{"compound": "beta-silicon carbide", "method": "optB88-vdW", "calculated widest gap near the Fermi level [eV]": 1.552, "calculated gap between filled and empty levels [eV]": 1.552, "experimental value": "band gap 2.36 eV (3C, 298 K)"}
{"compound": "hexagonal zinc telluride", "space_group": "No. 186", "method": "RPBE+D3", "calculated widest gap near the Fermi level [eV]": 1.515, "calculated gap between filled and empty levels [eV]": 1.515, "experimental value": "ZnTe (cubic, F-43m): band gap 2.2 eV (298 K)"}
{"compound": "tetragonal lithium tetraselenophosphate", "space_group": "No. 121", "system": "Pb-on-Li substitution (site 2 of 2), 1 in 12", "method": "DFT-r2SCAN", "calculated widest gap near the Fermi level [eV]": 1.032, "calculated gap between filled and empty levels [eV]": 0.000}
{"compound": "orthorhombic ordered Ge₀.₁₂₅Si₀.₈₇₅", "space_group": "No. 38", "system": "As-on-Ge substitution, 1 in 4", "method": "DFT-r2SCAN", "calculated widest gap near the Fermi level [eV]": 0.573, "calculated gap between filled and empty levels [eV]": 0.000}
{"compound": "YPtSb", "space_group": "F-43m", "system": "neutral Pt vacancy, 24-atom cell", "method": "PW91", "calculated widest gap near the Fermi level [eV]": 0.223, "calculated gap between filled and empty levels [eV]": 0.223, "experimental value": "undoped YPtSb (F-43m): band gap 0.16 eV (high-temperature resistivity)"}
{"compound": "InGaAl2N4", "space_group": "R3m", "system": "Sc substituting for In, 1 in 4", "method": "mBJ", "calculated widest gap near the Fermi level [eV]": 2.456, "calculated gap between filled and empty levels [eV]": 2.456}
{"compound": "MgZn5O6", "space_group": "Cm", "method": "HSE06@PBE", "calculated widest gap near the Fermi level [eV]": 2.942, "calculated gap between filled and empty levels [eV]": 2.942}
{"compound": "MgZn3O4", "space_group": "Amm2", "system": "neutral O vacancy (next to 2 Mg and 2 Zn), 32-atom cell", "method": "DFT-PBEsol", "calculated widest gap near the Fermi level [eV]": 1.686, "calculated gap between filled and empty levels [eV]": 1.686, "experimental value": "Mg0.25Zn0.75O (alloy, wurtzite, P63mc): band gap 3.8 eV (film, 300 K, optical absorption)"}